Mo4S7Te (#156) was studied in rVV10, where its calculated occupied-unoccupied gap equals 0.029 eV.
Within DFT-HSE06, a neutral vacancy on the Hf sublattice (VHf) in Hf-Zr-Co compound HfZr3Co4 (#47) (32-atom simulation cell, with respect to the elemental phases) (remark: doubtful: it includes the strain energy of another functional's geometry) is found to have a formation enthalpy of 0.03 eV.
Ca4Ir4Ga2SiGe (#107) was studied in DFT-PBEsol, where its speed of sound (longitudinal, polycrystalline) equals 4.187 km s⁻¹, its S-wave velocity of the polycrystalline material equals 2.467 km s⁻¹ and its elastic Debye temperature θD equals 299.5 K.
A Mo substitutional on Hg (MoHg) in Cu2HgSiS4 (#31) (1/4 substitution) was studied in DFT-HSE06, where its calculated widest DOS gap near the Fermi level EF equals 0.832 eV, its calculated occupied-unoccupied gap equals 0.832 eV, its net μ_spin per cell equals 2 μB and its maximum local spin moment equals 1.345 μB.
A Zn substitutional on Al (ZnAl) (12-fold site) in Ir-Al compound Ir5Al6 (#12) (1/18 substitution) was studied in HISS, where its electronic density of states near the Fermi level (within about 0.4 eV) equals 0.175 states/eV per atom.
The (110) surface plane of Hf-Zr-Ag compound HfZr2Ag (#123) (6.7-Å-thick slab) was studied in DFT-PBEsol, where its surface formation energy equals 1.85 J/m^2.
A sheet of AsSBr (P21/m) (2 layers) was studied in DFT (LDA), where its ionization potential equals 6.37 eV.
Neutral Se on the Te site (SeTe) in HfTiSe2Te2 (#164) (54 atoms per supercell) was studied in DFT (LDA), where its electronic density of states near the Fermi level (within about 0.4 eV) equals 0.511 states/eV per atom.
The neutral Rh self-interstitial (Rh_i) in Zr-Rh-Al compound ZrRhAl5 (#123) (28-atom simulation cell, with respect to the elemental phases) was studied in r2SCAN+SOC, where its formation enthalpy equals -1.37 eV.
Within DFT-r2SCAN, a Sb substitutional on Mg (SbMg) in antifluorite Mg2Ge (#225) (1/32 substitution) is found to have a ΔE_sub of 2.46 eV.
Within DFT-r2SCAN, a Mn substitutional on Si (MnSi) in Fe5B2Si (#140) (1/4 substitution) is found to have an electronic density of states near the Fermi level (within about 0.4 eV) of 0.523 states/eV per atom, a spin polarization near EF of -29.99 %, a net μ_spin per cell of 48.69 μB and a maximum local spin moment of 3.296 μB.
Within HSE12, a (100) film of Tc2P3 (about 10 Å thick, with Sb for the outermost P) is found to have a WF of 4.72 eV.
The neutral Si self-interstitial (Si_i) in strontium calcium zinc silicide (SrCaZn2Si2) (#164) (24 atoms per supercell) was studied in DFT-r2SCAN, where its largest displacement magnitude among host-lattice atoms equals 1.292 Å.
Within DFT-PBEsol, a (0001) film of Ag-Ga compound Ag3Ga2 (≈11-Å-thick layer) is found to have a WF of 4.05 eV.
iridium fluoride (IrF4) (#43) was studied in DFT-HSE06, where its lattice constant a equals 9.278 Å, its lattice parameter b equals 9.640 Å, its unit-cell parameter c equals 6.031 Å, its density equals 6.606 g cm⁻³, its mean NN distance equals 1.902 Å and its smallest interatomic separation equals 1.840 Å. In experiments on IrF4 (Fdd2), a = 9.25 Å (296 K, X-ray powder diffraction, on the paper's own axes).
The (001) surface plane of CoGeTe (#61) (11.0-Å-thick slab) was studied in r2SCAN+rVV10, where its ionization potential equals 5.13 eV.
Within HSEsol, Sc5GeTe5 (P-1) is found to have an electronic density of states near the Fermi level (within about 0.4 eV) of 0.248 states/eV per atom.
A Se substitutional on Bi (SeBi) in Sc2SbBi (#57) (1/8 substitution) was studied in MACE-MPA-0 (machine-learned potential), where its ΔE_sub equals -1.72 eV.
A neutral vacancy on the Ba sublattice (VBa) in Ba-Rh-Pt-In compound BaRhPtIn2 (#129) (30 atoms per supercell) was studied in DFT (LDA), where its electronic density of states near the Fermi level (within about 0.4 eV) equals 0.489 states/eV per atom.
Within DFT-r2SCAN, yttrium manganese carbide (YMnC2) (#194) is found to have a total magnetic moment per atom of 0.63 Bohr magnetons per atom.
Within DFT-PBEsol, the Nb-Mo-Fe compound Nb5Mo4Fe (#123) is found to have a ΔHf of -0.10 eV per atom.
Within DFT-HSE06, the (001) surface of LiVSi2O6 (C2/c) (4.9 Å film) is found to have a total magnetic moment per atom of 0.20 Bohr magnetons per atom.
Within DFT-HSE06, a neutral vacancy on the Mn sublattice (VMn) in strontium manganese iron oxide (Sr2MnFeO6) (#123) (40-atom simulation cell, with respect to the elemental phases) (remark: doubtful: it includes the strain energy of another functional's geometry) is found to have a formation enthalpy of 9.87 eV.
Within r2SCAN+D3(BJ), the (100) surface plane of silver cadmium gallium oxide (AgCd2GaO4) (#121) (7.7-Å-thick slab) (remark: doubtful: it includes the strain energy of another functional's geometry) is found to have a surface formation energy of 1.40 J/m^2.